| formula | space group | case | functional | result | experiment |
|---|---|---|---|---|---|
| tetragonal lanthanum orthotantalate | P4̄m2 | - | PET-OMat-S (machine-learned potential) | volume 12.7 Å3/atom | LaTaO4 (Cmc21): volume = 13.70 Å³/atom (diffraction) |
| orthorhombic Mg₂Cd₂SeTe₃ | Amm2 | +2% [001] uniaxial strain | PBE | a-axis length 4.532 Å; b-axis length 9.073 Å; c-axis lattice parameter 13.11 Å; ρ_calc 4.530 g/cm^3; average nearest-neighbor distance 2.742 Å; smallest first-neighbour distance of cadmium 2.733 Å | - |
| trigonal MgZnSe₂ | P3m1 | - | GLLB-SC | mh* (harmonic average over directions) 0.422 m_0 | - |
| Ni3PdSi4 | Pm | - | rSCAN | calculated bandgap 0.00 eV | - |